Computed values

crystal	space group	system	expt.	method	remark	result
Al3InLa4	Amm2	-	-	GGA-PBE	-	formation energy per atom -0.4 eV atom⁻¹
CeLiGe	P-62m	-	-	r²SCAN	the magnetic order is undecided	maximum on-site magnetic moment 1.01 μB; μ_0M 0.00 T; absolute value of the spin polarization at E_F 0.0 %; magnetic energy difference ΔE = E_other − E_FM (lowest-energy other order) -3 meV per magnetic atom
ReMoO4F2	P4/mmm	-	-	r2SCAN+rVV10	-	density ρ 5.65 g/cm^3; ΔE vs. competing phases 115 meV per atom; E_coh 5.45 eV atom⁻¹; DOS at the Fermi level 0.28 per eV per atom
Bi2ThTe	Cmcm	-	-	r²SCAN	-	width of the photon-energy interval showing hyperbolic behaviour 1.06 eV; CIELAB chroma C*_ab 8; lightness index L* 77; colour coordinate a* 3; CIE 1976 colour parameter b* 8; minimum plasma energy over polarizations 0.49 eV
Ag3Cs5Cl4	P-3m1	-	-	r²SCAN	-	minimum plasma energy over polarizations 0.00 eV; flat-surface solar absorptance 60 %; negative of the ratio of the real to the imaginary part of the permittivity at 633 nm 0.08; reflectance R at λ = 633 nm 41 %; visible light transmittance of a film 10 nm thick 94 %
Pt4Sc6Li3Sb7	R3	-	-	HSE	-	net magnetic moment μ 0.0 μB/atom
Sn2ScCsO6	P-31m	-	-	DD-r2SCANH with spin-orbit coupling	-	calculated E_gap 6.7 eV
Ru2Th	Fd-3m	-	volume = 18.67 Å³/atom (diffraction)	r²SCAN	-	mean atomic volume 19 Å^3/atom
BeB2C2	P6_3/mmc	-	-	r²SCAN	-	net magnetic moment μ 0.0 μB/atom
PbI2	Pnma	-	-	r2SCAN+rVV10	-	lowest optical phonon frequency ω_opt(Γ) 21 cm⁻¹; maximum zone-center phonon frequency with LO-TO splitting 120 cm⁻¹; mean polar phonon frequency 41 cm⁻¹
ZrCuLiS3	Cmcm	-	-	r²SCAN	-	calculated Kane energy E_P of the lowest direct interband transition 0.27 eV
AgLi3S2	Ibam	-	-	r²SCAN	-	electron band mass 0.45 m0
RbAlSiO4	Pna21	-	-	r²SCAN	without LO-TO splitting	ω_max(Γ) 1131 cm⁻¹
IrMg2H3	P4/mmm	-	-	r2SCAN with the coupling to phonons	-	electronic heat capacity coefficient γ_el (r2SCAN functional) 1.50 mJ/(mol K²)
Ra8ZrSn3O16	Immm	no spin	-	r²SCAN	-	mean atomic volume 18 Å^3/atom
Ba2NCl	R-3m	-	-	r2SCAN+rVV10	-	static ε_r 35
NiSr2N2	I4/mmm	-	-	r²SCAN	the magnetic order is undecided	maximum on-site magnetic moment 1.06 μB; μ_0M 0.00 T
Cs2GeI2Br2	Fmm2	-	-	DD-r2SCANH with spin-orbit coupling	-	excess of the smallest direct bandgap over the fundamental bandgap at the DD-r2SCANH level 0.00 eV
RhAlO3	R3m	-	-	r²SCAN	-	mean atomic volume 10 Å^3/atom
NaUO2(BO3)	Cm	-	-	r2SCAN+rVV10	-	formation energy per atom -2.9 eV atom⁻¹
Ti2NbIn	Fm-3m	-	-	r2SCAN+rVV10	-	mean atomic volume 18 Å^3/atom
InSnTe2	R-3m	-	-	r2SCAN+rVV10	-	net magnetic moment μ 0.0 μB/atom
PdHgCs2I6	I4/mmm	-	-	r2SCAN+rVV10, averaged at 300 K	-	average hole effective mass 0.45 m0
La2Ge	I4/mcm	-	-	GGA-PBE	-	net magnetic moment μ 0.3 μB/atom